| crystal | symmetry | case | functional | remark | net magnetic moment μ [μB/atom] | measured |
|---|---|---|---|---|---|---|
| Gd2RuSn2 | C2/m | - | PBE+U | - | 2.9 | - |
| Na2MnFeO3 | P212121 | - | DFT (r2SCAN) | - | 0.1 | - |
| CoAg | Pm-3m | - | WC | - | 0.8 | - |
| HfCo2 | Fd-3m | - | DFT (PBEsol) | doubtful | 0.1 | - |
| cubic CoZrF6 | - | +2% biaxial strain parallel to (110) | HSE03 | - | 0.4 | - |
| SrMnSi2 | I4/mmm | pressurized to 4 GPa | LAK | - | 0.6 | - |
| FeCo7 | P4/mmm | - | DFT (PBEsol) | doubtful | 1.7 | - |
| A-site-ordered perovskite BaLaCo2O6 | - | - | AM05 | doubtful | 0.4 | saturation moment per atom 0.4 μB (5 K, SQUID magnetometry) |
| FeNiO2 | C2/m | +1% biaxial strain in the (100) plane | DFT (PBE) | - | 0.0 | - |
| MnCo7 | P4/mmm | +1% biaxial strain parallel to (110) | DFT (PBE) | - | 1.9 | - |
| CrTiNbN3 | P3m1 | -1% biaxial strain parallel to (0001) | DFT (PBEsol) | - | 0.4 | - |
| Ba3Ni4Ga4 | I-43m | - | DFT (PBE) | - | 0.0 | - |
| MnPtTe2 | Imm2 | +3.6% biaxial strain in the (001) plane, other dimensions held | DFT (PBEsol) | - | 0.9 | - |
| Co5Ge2Si3 | P4/mmm | - | TPSS | - | 0.3 | - |
| Mn2AuIn | P4/mmm | - | DFT (r2SCAN) | - | 0.0 | - |
| Ni3CdGe4O8 | Pm | - | hybrid DFT (HSE06) | not the ground state | 0.4 | - |
| BaMnSb2 | I4/mmm | +1.5% axial strain along [001] at fixed cross-section | optB86b-vdW | - | 0.0 | - |
| LiLaRu2O6 | P4/mmm | - | DFT (LDA) | doubtful | 0.0 | - |
| Mn4InAlC2 | P-6m2 | fixed Ti4InAlC2 cell | DFT (r2SCAN) | - | 1.4 | - |
| Li4Sc3Mn3O12 | F222 | - | DFT (r2SCAN) | - | 0.5 | - |
| TaNbCo4 | R-3m | - | DFT (PBEsol) | doubtful | 0.1 | - |
| Li2BaV2O7 | Cmcm | - | PBE+U | - | 0.0 | - |
| MoRu2Co3 | P3m1 | - | DFT (PBEsol) | - | 0.5 | - |
| Pd3PtGe2V2 | Pm | - | DFT (PBEsol) | - | 0.3 | - |
| MnI2 | - | nanosheet, uniaxial strain of +1% parallel to the shortest primitive vector | DFT (PBEsol) | - | 0.0 | - |
| NdAu2Ge2 | I4/mmm | fixed NdAu2Si2 cell | DFT (PBEsol) | - | 0.7 | - |
| beta-CrPO4 | Cmcm | +3% biaxial strain in the (001) plane | DFT (PBEsol) | not the ground state | 0.5 | - |
| NiPt | P3m1 | ferromagnetic order | DFT (PBE) | - | 0.5 | Ni0.5Pt0.5 (alloy, Fm-3m): saturation moment per atom 0.22 μB (average moment per atom) |
| SrSb2Fe2O7 | R32 | - | PBE+U | - | 0.0 | - |
| Ca2YMn3O8 | P4/mmm | - | DFT (r2SCAN) | - | 0.9 | - |
| FeAl | Pm-3m | - | DFT (r2SCAN) | - | 0.9 | - |
| Fe3OF5 | C2/m | - | DFT (r2SCAN) | - | 0.1 | - |